Q: What does PBE0 give for Zn2Ca (space group Imma, No. 74)?
A: The volume per atom is 22 A^3/atom.

Q: What does PBE0 give for pyrite iron disulfide (space group Pa-3, No. 205)?
A: The μ_spin(Fe) is 0.00 Bohr magnetons.

Task: estimate the OFR2 result for rhombohedral TiF3 (space group R-3c) (remark: in its own antiferromagnetic order).
Answer: net magnetization 0.0 Bohr magnetons per atom

Q: What does optB88-vdW give for tetragonal zircon bismuth vanadate?
A: The E_f is -2.2 eV/atom.

Q: What does DFT-HSE06 give for o-Fe7C3 (space group Pnma, No. 62) (remark: it relaxed far from the starting structure)?
A: The a-axis lattice constant is 4.782 Å, the cell parameter along the b axis is 6.675 Å and the lattice parameter c is 12.521 Å.
Experiment gives Fe7C3 (Pnma) a = 4.537, b = 6.892, c = 11.913 Å (diffraction, on the paper's own axes).

Q: What does DFT-r2SCAN give for cobalt orthosilicate (space group Pnma, No. 62)?
A: The cohesive energy is 5.56 eV/atom.

Task: estimate the vdW-DF2 result for cadmium antimonide (space group Pbca, No. 61).
Answer: volume per atom 34 A^3/atom
Experimentally, it has a volume of 28.46 Å³/atom (diffraction).

Q: What does rVV10 give for Heusler Ni2HfAl (space group Fm-3m)?
A: The E_f is -0.6 eV/atom.
When it is measured, the formation enthalpy is -232.8 kJ/mol (high-temperature direct synthesis calorimetry).

Task: estimate the r²SCAN0, Reuss's bound, as under hydrostatic pressure result for alpha-tin selenide.
Answer: bulk modulus 21 GPa
Measurements on it find a bulk modulus of 31.1 GPa (alpha-SnSe, GeS type, orthorhombic Pnma, synchrotron powder XRD in DAC).

Q: What does DFT (LDA) give for tantalum pentachloride (space group C2/m, No. 12)?
A: The E_f is -1.6 eV/atom.
As measured, it has a formation enthalpy of -859.8 kJ/mol, or -1.485 eV/atom (298 K).

Task: estimate the PBE0 result for MgFe2O4 (space group Imma).
Answer: a-axis lattice constant 5.913 Å, cell parameter along the b axis 5.916 Å and lattice parameter c 8.347 Å

Q: What does HSEsol give for WB4 (space group P63/mmc)?
A: The elastic stiffness constant C33 is 1075 GPa, the elastic stiffness constant C44 is 191 GPa and the elastic stiffness constant C66 is 239 GPa.

Q: What does r²SCAN+D4 give for gallium trichloride (space group C2/m, No. 12)?
A: The E_f is -1.3 eV/atom.
Measurements on it find a formation enthalpy of -525 kJ/mol, or -1.36 eV/atom (298 K, thermochemical tables).

Task: estimate the optB88-vdW result for Co3V (space group P63/mmc, No. 194).
Answer: a-axis lattice constant 4.963 Å and lattice parameter c 12.093 Å
As measured, it has a = 5.032, c = 12.27 Å (diffraction).

Q: What does rVV10 give for kesterite-type copper zinc germanium selenide?
A: The a-axis lattice constant is 5.709 Å and the lattice parameter c is 11.332 Å.
Experiment gives it a = 5.61 Å (X-ray diffraction).

Q: What does LC-ωPBE give for magnetoplumbite-type barium hexaferrite (DFT+U geometry obtained with the r2SCAN functional)?
A: The computed bandgap is 8.0 eV.

Q: What does revPBE give for C15 Cu2Mg?
A: The E_f is -0.1 eV/atom.
In experiments on it, the formation enthalpy is -35 kJ/mol (by solution calorimetry in liquid aluminium).

Task: estimate the revPBE+D3 result for beta-sodium disulfide.
Answer: volume per atom 21 A^3/atom
As measured, Na2S2 (R-3m) has a volume of 26.23 Å³/atom (diffraction).

Task: estimate the LAK result for Ti2CS (space group P63/mmc).
Answer: a-axis lattice constant 3.230 Å and lattice parameter c 11.289 Å
Measurements on it find a = 3.2, c = 11.2 Å (hexagonal).

Q: What does DFT-r2SCAN give for Pt3Ho (space group Pm-3m, No. 221)?
A: The a-axis lattice constant is 4.079 Å.
As measured, it has a = 4.058 Å (ordered Cu3Au type).

Task: estimate the OFR2 result for hexagonal Pd2Ge (space group P-62m, No. 189).
Answer: E_f -0.5 eV/atom

Task: estimate the PBE+D3 result for potassium peroxide (space group Cmce, No. 64).
Answer: computed smallest direct gap 2.61 eV

Task: estimate the OFR2 result for face-centered cubic platinum.
Answer: net magnetization 0.0 Bohr magnetons per atom

Task: estimate the DFT (LDA) result for monoclinic copper germanium sulfide (space group Cc, No. 9).
Answer: vL 5.59 km s⁻¹, transverse sound velocity 2.89 km s⁻¹ and Debye temperature 368 K
Measurements on it find a longitudinal speed of sound of 5.66 km/s (298 K, ultrasonic) and a Debye temperature of 254 K (300 K).

Task: estimate the SCAN result for B2 RuHf.
Answer: E_f -0.9 eV/atom
When it is measured, the formation enthalpy is -183.6 kJ/mol (calorimetry).

Q: What does BLYP give for AlB2-type niobium diboride?
A: The a-axis lattice constant is 3.114 Å and the lattice parameter c is 3.425 Å.
In experiments on NbB2 (P6/mmm), a = 3.089, c = 3.303 Å (AlB2 type (C32), ideal composition, X-ray diffraction).

Task: estimate the BLYP result for Mo5Ge3 (space group P63/mcm).
Answer: μ_spin(Mo) 0.00 Bohr magnetons

Task: estimate the DFT-PBE result for Cu12Sb4S13 (space group I-43m).
Answer: E_f -0.2 eV/atom
Experimentally, it has a formation enthalpy of -929.8 kJ/mol, or -0.3323 eV/atom (powder, 298 K, EMF with a Cu+ solid electrolyte).

Task: estimate the r²SCAN0 result for fluorite-type terbium dioxide (4f in valence).
Answer: net magnetization 2.3 Bohr magnetons per atom

Task: estimate the DFT-PBEsol result for anglesite (lead sulfate) (space group Pnma, No. 62).
Answer: E_f -1.5 eV/atom
As measured, it has a formation enthalpy of -219.9 kcal/mol (BaSO4 type, 298 K).

Task: estimate the revTPSS result for copper(II) metaarsenite (space group P42/mbc, No. 135).
Answer: volume per atom 15 A^3/atom
As measured, it has a volume of 14.69 Å³/atom (diffraction).

Q: What does CAM-B3LYP give for rock-salt SnTe (space group Fm-3m) (on the r2SCAN structure)?
A: The computed bandgap is 2.3 eV.
Measurements on SnTe (Fm-3m) find a band gap of 0.18 eV (NaCl type, at L).